DFT results

SrPr3Te4 (Pm-3m) was studied in r²SCAN, where its volume equals 33.8 Å³/atom.
chromium tantalate (Pmc21) was studied in r2SCAN+U, where its volume equals 11.9 Å³/atom.
Within r2SCAN+rVV10, AuTaO4 (C2/c) is found to have a volume of 12.9 Å³/atom.
Na2Li2Ni2Si17 (I41/amd) (spin-restricted) was studied in HSE, where its volume equals 17.3 Å³/atom.
Within r²SCAN, Y2Ti3O9 (Pnma) is found to have a volume of 11.7 Å³/atom.
Within r2SCAN+rVV10, CsI2Cl5 (P21) is found to have a volume of 34.0 Å³/atom.
Within r2SCAN+rVV10, Ta3Se2 (I4/mmm) is found to have a volume of 19.4 Å³/atom.
Within r²SCAN, CaTaS3 (Pnma) is found to have a volume of 19.9 Å³/atom.
LiSc(OCN)2(OH)2 (Cm) was studied in HSE, where its volume equals 12.0 Å³/atom.
Within r²SCAN, Nd3MoCr2B12 (C2/m) is found to have a volume of 10.8 Å³/atom.
Ge2As2S7 (Fdd2) was studied in r²SCAN, where its volume equals 35.4 Å³/atom.
As measured, KGaO2 (Pbca) has a volume of 15.07 Å³/atom (diffraction). Within r²SCAN, potassium metagallate (Pbca) is found to have a volume of 15.1 Å³/atom.
Cu5Zn4Al (P4/m) was studied in r²SCAN, where its volume equals 12.5 Å³/atom.
Within r²SCAN, YTh3C2As2 (R3m) is found to have a volume of 22.5 Å³/atom.
Within GGA-PBEsol, IrOs2O6 (P42/mnm) is found to have a volume of 10.5 Å³/atom.
Re2Fe3Si8 (I41/a) was studied in r²SCAN, where its volume equals 12.7 Å³/atom.
Au2Zn3 (P-3m1) was studied in r2SCAN+rVV10, where its volume equals 16.9 Å³/atom.
Within HSE, ZrNbO3N (P21) is found to have a volume of 11.2 Å³/atom.
Within r2SCAN+U, La5V2O12 (C2) is found to have a volume of 15.1 Å³/atom.
Within GGA-PBEsol, Sc3HfTiN5 (R3m) is found to have a volume of 10.8 Å³/atom.
CsCaInS3 (Cmcm) was studied in optB88-vdW, where its volume equals 29.7 Å³/atom.
ScMnPd2Sb2 (P-4m2) was studied in r²SCAN, where its volume equals 20.7 Å³/atom.
Within r²SCAN, Ca2GeSi (Amm2) is found to have a volume of 24.1 Å³/atom.
Within r²SCAN, Hf2Ir4InSn (P4/mmm) is found to have a volume of 17.1 Å³/atom.
GaPON2 (Cc) was studied in r²SCAN, where its volume equals 12.6 Å³/atom.
Within HSE, MgBe2O3 (Pbcn) is found to have a volume of 8.2 Å³/atom.
Within r²SCAN, ThInSnSb (P21/m) is found to have a volume of 28.8 Å³/atom.
Within HSE, Be2Si2AsP3 (C2) is found to have a volume of 17.1 Å³/atom.
Lu2O2(O2) (P-3m1) was studied in r²SCAN, where its volume equals 12.8 Å³/atom.
Pd5Zn5Sb (P3m1) was studied in r2SCAN+rVV10, where its volume equals 15.2 Å³/atom.
Be2AsI (I-42d) was studied in r2SCAN+rVV10, where its volume equals 20.8 Å³/atom.
Within r2SCAN+rVV10, Rb2PrSbSe4 (P21/m) is found to have a volume of 31.9 Å³/atom.